DFT-LDA run on LaCo2As2 (space group I4/mmm), +3% biaxial strain in the (001) plane finished: net moment = 0.35 μB/atom; vs measured: LaCo2As2 (I4/mmm): net moment = 0.176 μB/atom (with 1.98 Co atoms per formula unit, at 10 K, from the magnetisation in a field, on a polycrystal)
GGA-PBEsol run on bcc Co finished: net moment = 1.77 μB/atom; vs measured: saturation moment per atom = 1.41 μB (bcc)
mBJ run on MnCdS2 (space group Cm, no. 8) finished: net moment = 1.25 μB/atom
r²SCAN run on Co2NbOsO7 (space group Cc) finished: net moment = 0.00 μB/atom
PBE+U run on CoRh3O6 (space group Amm2, no. 38) finished: net moment = 0.26 μB/atom
AM05 run on FeRuSr2O6 (space group Fm-3m, no. 225) finished: net moment = 0.59 μB/atom
r²SCAN run on PVO4 (space group Cmmm, no. 65), on the lattice of PNbO4 finished: net moment = 0.33 μB/atom
HSE03 run on NiF2 (space group P42/mnm), on the lattice of MnF2 finished: net moment = 0.00 μB/atom
GGA-PBE run on FeSrCO2 (space group P4/mmm, no. 123), spins alternating (110) planes finished: net moment = 0.00 μB/atom
DFT-LDA run on SrBiFeMnO6 (space group R3), -4.5% uniaxial strain along [0001] finished: net moment = 0.79 μB/atom
GGA-PBEsol run on CoFeO2 (space group P4/mmm, no. 123), +1.5% biaxial strain in the (001) plane (remark: not the ground state) finished: net moment = 1.72 μB/atom
DFT-LDA run on rhombohedral FeBiO3 (remark: not the ground state) finished: net moment = 0.81 μB/atom; vs measured: FeBiO3 (perovskite): saturation moment per atom = 0.01 μB (in a saturating field, 5 K, weak ferromagnetism of canted antiferromagnet, epitaxial film, SQUID magnetometry)
WC run on rock-salt CrN (remark: not the ground state) finished: net moment = 0.92 μB/atom
r²SCAN run on Nb2FePbO7 (space group Cmc21, no. 36) finished: net moment = 0.36 μB/atom
r2SCAN+rVV10 run on FePd (space group P4/mmm, no. 123), on the lattice of NiFe finished: net moment = 1.60 μB/atom; vs measured: unstrained FePd (alloy, Fm-3m): saturation moment per atom = 1.685 μB (magnetic induction)
DFT-LDA run on ZrCo2Sn (space group Fm-3m), on the lattice of TiCo2Sn (remark: doubtful: the smearing may have much effect on the result) finished: net moment = 0.24 μB/atom; vs measured: unstrained ZrCo2Sn (L2_1, Fm-3m): saturation moment per atom = 0.378 μB